Calculated properties

At the PBE level, NbN [Fm-3m] (at 9 GPa) shows a density of states at the Fermi level of 0.468 states/eV per atom, a mean Fermi velocity of 8.516 10⁵ m/s, a shear modulus (Hill average) of 146.9 GPa, a Young's modulus (Hill average) of 386.4 GPa, an elastic constant C11 of 748.1 GPa and an elastic constant C12 of 148.8 GPa. In experiments on NbN (Fm-3m) at ambient pressure, the shear modulus is 165 GPa (Voigt average of elastic constants measured by neutron scattering), the Young's modulus is 400 GPa (sound velocity), the C11 is 608 GPa (295 K, neutron scattering) and the C12 is 134 GPa (295 K, neutron scattering).

According to PBEsol, Au5CoSn2 [Pmm2] (at 2.5 GPa) has a density of states at the Fermi level of 0.673 states/eV per atom, a spin polarisation near the Fermi level of -51.40 % and a largest spin moment on one atom of 1.477 μB.

According to PBEsol, Si4Ge3C [P-43m] (-1.5% axial strain in the [111] direction) has a density of states at the Fermi level of 0.058 states/eV per atom.

At the LAK level, PdSi [I4/mcm] shows a density of states at the Fermi level of 0.225 states/eV per atom.

At the WC level, hexagonal close-packed Ni (remark: doubtful) shows a density of states at the Fermi level of 2.095 states/eV per atom.

According to PBEsol, rock salt ScAs has a density of states at the Fermi level of 0.131 states/eV per atom.

At the PBEsol level, AuAg2 [P-3m1] shows a density of states at the Fermi level of 0.264 states/eV per atom and a mean Fermi velocity of 13.04 10⁵ m/s.

According to r2SCAN, ordered NiGe0.5Si0.5 [P21/m] has a density of states at the Fermi level of 0.253 states/eV per atom.

According to PBEsol, Pd3Cd3Sb2 [Pm] (+2% biaxial strain parallel to (010)) has a density of states at the Fermi level of 0.425 states/eV per atom, an energy relative to the unstrained cell of 2.875 meV/atom and a mean in-plane stress, positive in tension of 1.072 GPa.

At the PBEsol level, AuCoSn2 [Imm2] shows a density of states at the Fermi level of 0.526 states/eV per atom.

According to rev-vdW-DF2, CoSBr [Pmmn] has a density of states at the Fermi level of 0.277 states/eV per atom.

According to optB88-vdW, Mo [P63/mmc] has a density of states at the Fermi level of 1.299 states/eV per atom, a mean Fermi velocity of 5.322 10⁵ m/s and an energy relative to the bcc structure of 423.7 meV/atom.

At the PBEsol level, ordered NiP0.5As0.5 [C2/m] (at 2 GPa) shows a density of states at the Fermi level of 0.431 states/eV per atom.

At the PBE level, GaAs [P63/mmc] (at 4 GPa) shows a density of states at the Fermi level of 0.405 states/eV per atom.

According to MS2, IrSe2 [P-3m1] has a density of states at the Fermi level of 0.597 states/eV per atom and a mean Fermi velocity of 4.472 10⁵ m/s.

At the vdW-DF-C09 level, NiSi2 [Fm-3m] shows a density of states at the Fermi level of 0.295 states/eV per atom and a mean Fermi velocity of 6.917 10⁵ m/s.